* ThOTe [P4/nmm, No. 129]: r²SCAN calculated least direct gap 1.10 eV; vs lab value: optical gap 1.45 eV (at an unstated temperature, by optical absorption, on a single crystal)
* VAl3O6 [P-1, No. 2]: r²SCAN+U density 4.23 g/cm³
* Pb3La5I [P6_3/mcm, No. 193]: HSE calculated band gap 0.00 eV
* U2RbO6 [P4/nmm, No. 129]: r²SCAN (remark: the magnetic order is undecided) net magnetic moment 0.00 μB/atom
* WNBr3 [P2_1/m, No. 11]: r²SCAN+rVV10 net magnetic moment 0.00 μB/atom
* KF [Fm-3m, No. 225], gap: G0W0: the Bethe-Salpeter equation (on r²SCAN's bands) binding energy of the lowest singlet exciton by the Bethe-Salpeter equation 1.778 eV, height of the first bright exciton above the lowest singlet 0.000 meV, total oscillator strength of the first bright exciton 7.91 per nm³, best-polarised oscillator strength of the first bright exciton 7.9 per nm³, height of the lowest singlet exciton above the lowest triplet 217.7 meV; vs lab value: exciton binding energy 0.9 eV
* NbBaKO4 [C2/m, No. 12]: r²SCAN formation energy -2.86 eV/atom
* SnLa3Na3Ge2 [P-62m, No. 189]: r²SCAN formation energy -0.59 eV/atom